Computed values

compound	symmetry	system	experiment	method	resistivity ρ at 300 K [μΩ cm]
ordered Zr2BTe0.5Se0.5	P-6m2, No. 187	same cell size and shape as Zr4C2TeSe	-	r2SCAN	34.9
Lu2PtAl3	R-3m, No. 166	same cell size and shape as La2PtAl3	-	PBEsol	38.6
HfTaCN	Pmma, No. 51	same cell size and shape as HfZrCN	-	r2SCAN	52.2
Ti4CN3	Pmmm, No. 47	-	-	r2SCAN	17.8
ZrNb2Si6	C222	-	-	PBEsol	15.9
LaAu5Zn	I-4m2, No. 119	-	-	PBEsol	27.7
LaZnGa3	I4mm, No. 107	-	-	r2SCAN	23.2
Hf3Mo2Pd	P4/mmm	on the lattice of Nb3Mo2Pd	-	PBEsol	20.0
ordered Ba0.5Sr0.5TaO3	P4/mmm, No. 123	-	-	r2SCAN	9.9
Ta4VCN4	P3m1, No. 156	-	-	PBEsol	27.5
312 MAX phase Ti3C2Ge	-	+0.8% isotropic strain within the (0001) plane	unstrained Ti3C2Ge (P63/mmc): resistivity = 26 μΩ cm (295 K)	r2SCAN	17.3
Mg2RhAu4	I4/mmm, No. 139	-	-	PBEsol	12.8